{"compound": "C15 Au₂Na", "method": "r2SCAN", "formation energy [eV/atom]": -0.39}
{"compound": "AgITe₃", "space_group": "Pmna, orthorhombic", "method": "r²SCAN+rVV10", "formation energy [eV/atom]": -0.12}
{"compound": "Li₂PtSb", "space_group": "F-43m, cubic", "method": "r²SCAN+rVV10", "formation energy [eV/atom]": -0.71}
{"compound": "calcium iodide", "space_group": "P-3m1, trigonal", "observed": "formation enthalpy = -533.5 kJ/mol (single crystal, 298 K)", "method": "r²SCAN+rVV10", "formation energy [eV/atom]": -1.85}
{"compound": "YPd2Sb", "space_group": "Fm-3m", "method": "r2SCAN", "formation energy [eV/atom]": -0.89}
{"compound": "strontium uranate", "space_group": "R-3m, rhombohedral", "observed": "formation enthalpy = -1990.3 kJ/mol (α, 298.15 K, solution calorimetry)", "method": "r²SCAN+rVV10", "formation energy [eV/atom]": -3.50}
{"compound": "TaTe₄Zr", "space_group": "C2/m, monoclinic", "method": "r²SCAN+rVV10", "formation energy [eV/atom]": -0.70}
{"compound": "CsIr2Si2", "space_group": "I4/mmm", "method": "r2SCAN", "formation energy [eV/atom]": -0.50}
{"compound": "NiPtSi", "space_group": "Pnma, orthorhombic", "method": "r2SCAN", "formation energy [eV/atom]": -0.62}
{"compound": "Al₆LaNd", "space_group": "P-6m2, hexagonal", "method": "r2SCAN", "formation energy [eV/atom]": -0.48}
{"compound": "BaO₆PdSe₂", "space_group": "C2/m, monoclinic", "method": "r2SCAN", "formation energy [eV/atom]": -1.39}
{"compound": "Ti6CP2", "space_group": "C2/m", "method": "r2SCAN", "formation energy [eV/atom]": -1.03}
{"compound": "tetragonal zirconium oxysulfide", "method": "r²SCAN+D4", "formation energy [eV/atom]": -2.82}
{"compound": "AuSnTi", "space_group": "F-43m, cubic", "method": "r²SCAN+rVV10", "formation energy [eV/atom]": -0.27}
{"compound": "CaGeNa₂O₄", "space_group": "P-42₁c, tetragonal", "system": "treated as non-magnetic", "method": "r2SCAN", "formation energy [eV/atom]": -2.18}
{"compound": "Ba₂NaPt", "space_group": "P3m1, trigonal", "method": "r²SCAN+rVV10", "formation energy [eV/atom]": -0.44}
{"compound": "AuLaSi", "space_group": "P6₃/mmc, hexagonal", "method": "PBE", "formation energy [eV/atom]": -0.86}
{"compound": "F₈SbTl", "space_group": "P-1, triclinic", "method": "r²SCAN+rVV10", "formation energy [eV/atom]": -2.29}
{"compound": "O₈PtV₂Zn", "space_group": "Pmma, orthorhombic", "method": "r2SCAN", "formation energy [eV/atom]": -1.85}
{"compound": "NiZr₂", "space_group": "Cmcm, orthorhombic", "observed": "NiZr2 (I4/mcm): formation enthalpy = -112 kJ/mol (powder, calorimetry)", "method": "r2SCAN", "formation energy [eV/atom]": -0.23}
{"compound": "BaMg₂Si₂", "space_group": "I4/mmm, tetragonal", "method": "r2SCAN", "formation energy [eV/atom]": -0.40}
{"compound": "Ag₄Ba₃S₅", "space_group": "P6₃/mmc, hexagonal", "method": "r²SCAN+rVV10", "formation energy [eV/atom]": -1.27}
{"compound": "zinc oxide", "space_group": "R3m, rhombohedral", "observed": "ZnO (zincite, P63mc): formation enthalpy = -348.3 kJ/mol (298 K)", "method": "HSE06", "formation energy [eV/atom]": -1.54}
{"compound": "AsCaNa", "space_group": "P4/nmm, tetragonal", "method": "r²SCAN+rVV10", "formation energy [eV/atom]": -0.91}